At the DFT (PBEsol) level, B20 AlPt shows a cell volume per atom of 14.4 Å^3/atom. According to DFT (PBEsol), ordered Si0.5Ge0.5O2 in F-43m (remark: doubtful: two programs disagree under PBEsol) has a cell volume per atom of 18.9 Å^3/atom. At the DFT (PBEsol) level, SnGe2SiO8 in C2/m (-1% biaxial strain in the (001) plane) shows a cell volume per atom of 9.6 Å^3/atom. According to EAM (force field), body-centered cubic elemental tantalum has a cell volume per atom of 18.0 Å^3/atom. Experimentally, it has a volume of 18.06 Å³/atom (diffraction). According to AM05, VCoSi in F-43m (+3% uniaxial strain along [001]) has a cell volume per atom of 13.1 Å^3/atom. As measured, unstrained VCoSi (Pnma) has a volume of 12.23 Å³/atom (293 K, diffraction). According to SevenNet-l3i5 (machine-learned potential), GeIr2Ni6Si7 in Pm ((001) in-plane biaxial strain of +1%) has a cell volume per atom of 13.1 Å^3/atom. According to AM05, calcium zirconium trioxide (CaZrO3) in P4mm has a cell volume per atom of 14.1 Å^3/atom. Experiment gives CaZrO3 (Pm-3m) a volume of 12.99 Å³/atom (diffraction). According to SevenNet-l3i5 (machine-learned potential), InNbO4 in Cmmm has a cell volume per atom of 12.9 Å^3/atom. In the lab, InNbO4 (P2/c) shows a volume of 11.96 Å³/atom (diffraction). According to DFT (PBEsol), rutile titanium(IV) oxide (uniaxially strained by +3% along [110]) has a cell volume per atom of 10.6 Å^3/atom. In experiments on unstrained TiO2 (P42/mnm), the volume is 10.38 Å³/atom (diffraction). At the PBE+D3(BJ) level, S4VZr in P-6m2 ((0001) in-plane biaxial strain of -1%) shows a cell volume per atom of 18.7 Å^3/atom. At the PBE+D3(BJ) level, Al4Te2SeS in P3m1 shows a cell volume per atom of 26.6 Å^3/atom. At the DFT (PBE) level, KNi2Pb9 in P6/mmm shows a cell volume per atom of 30.7 Å^3/atom. At the MACE-MPA-0 (machine-learned potential) level, AlGaInO6Sc in Cm ((001) in-plane biaxial strain of -1.5%) shows a cell volume per atom of 11.9 Å^3/atom. At the PBE+D4 level, As3GaIn2 in I-4m2 ((001) in-plane biaxial strain of -1.2%) shows a cell volume per atom of 26.5 Å^3/atom. According to DFT (PBE), BeZn4Te5 in I-4m2 has a cell volume per atom of 28.1 Å^3/atom. According to DFT (PBEsol), wurtzite CdSe in P63mc (+1.6% biaxial strain in the (11-20) plane) has a cell volume per atom of 28.7 Å^3/atom. Measurements on unstrained CdSe (P63mc) find a volume of 28.05 Å³/atom (diffraction). According to DFT (r2SCAN), ordered ZnSe0.4Te0.6 in Cm has a cell volume per atom of 26.1 Å^3/atom. According to DFT (PBE), As2In4NP in Cm ((001) in-plane biaxial strain of +1%) has a cell volume per atom of 25.1 Å^3/atom. According to DFT (LDA), MgB2HfO6 in R-3 has a cell volume per atom of 9.5 Å^3/atom. At the DFT (PBEsol) level, δ-WN in P-6m2 (+2.4% uniaxial strain along [1-100]) shows a cell volume per atom of 10.3 Å^3/atom. Experiment gives unstrained WN (P-6m2) a volume of 10.23 Å³/atom (diffraction). According to PBE+U, Cu2CoMn3O8 in P2/c has a cell volume per atom of 10.8 Å^3/atom. According to RPBE, L10 FePd has a cell volume per atom of 14.3 Å^3/atom. At the DFT (r2SCAN) level, InO3Sc in R-3c shows a cell volume per atom of 12.3 Å^3/atom. According to DFT (PBEsol), Ba2O3Pd in Immm ((001) in-plane biaxial strain of +1.5%) has a cell volume per atom of 17.6 Å^3/atom. When unstrained Ba2O3Pd (Immm) is measured, the volume is 17.39 Å³/atom (diffraction).